{"formula": "Mo3S4Se2", "case": "nanosheet", "xc": "DFT-LDA", "remark": "doubtful", "electron affinity [eV]": 4.1}
{"formula": "rhombohedral TiAlO3", "sg": "R3c", "xc": "DFT-LDA", "net spin moment [μ_B/atom]": 0.2}
{"formula": "Hf3CN2", "sg": "P-3m1", "xc": "r2SCAN meta-GGA", "unit-cell parameter a [Å]": 3.224, "lattice parameter c [Å]": 7.878}
{"formula": "Ruddlesden-Popper Ba2ZrO4", "expt.": "volume = 17.16 Å³/atom (diffraction)", "xc": "rigid-ion Morse (force field)", "volume [A^3/atom]": 17}
{"formula": "monoclinic ordered Cd0.25Zn0.75O", "sg": "Cm", "xc": "DFT (PBE)", "hole eff. mass (directional harmonic avg.) [m_e]": 0.319}
{"formula": "Al2CS", "sg": "R3m", "case": "(11-20) surface, 6.9 Å film", "xc": "DFT (PBE)", "surface formation energy [J/m2]": 1.2}
{"formula": "dicesium tin hexaiodide double perovskite", "case": "neutral V(Cs), 36-atom simulation cell", "xc": "r2SCAN+D3(BJ)", "highest spin moment of any atom [μB]": 0.030}
{"formula": "monoclinic RuRh", "sg": "C2/m", "xc": "DFT (PBEsol)", "DOS near E_F (about ±0.2 eV) [states/eV per atom]": 1.109, "mean Fermi velocity ⟨v_F⟩ [10⁵ m/s]": 4.220}
{"formula": "orthorhombic ordered Sn0.5Ge0.5O2", "sg": "Pnc2", "case": "neutral V(Ge), supercell size: 24 atoms, reference: pure elements", "xc": "DFT (PBEsol)", "ΔE_f [eV]": 11.5}
{"formula": "rhombohedral ordered Si0.5Sn0.5", "sg": "R-3m", "case": "Sb(Si), substituted fraction x = 1/14", "xc": "DFT-LDA", "remark": "doubtful: it includes the strain energy of another functional's geometry", "energy of substitution [eV]": 0.1}
{"formula": "orthorhombic Ni2AlAs", "sg": "Pmn21", "case": "Zn(Al), -0.8% biaxial strain in the (001) plane (indexed on the ordered cell), 12.5% Zn doping", "xc": "DFT-LDA", "DOS near E_F (about ±0.4 eV) [states/eV per atom]": 0.358}
{"formula": "trigonal SnGe2SeTe2", "sg": "P3m1", "case": "(11-20) surface plane, thickness t = 6.3 Å", "xc": "DFT (PBE)", "mean distance to the closest neighbouring atom [Å]": 2.677, "film thickness measured between the outermost atomic centers [Å]": 4.214, "minimum nearest-neighbour distance [Å]": 2.565}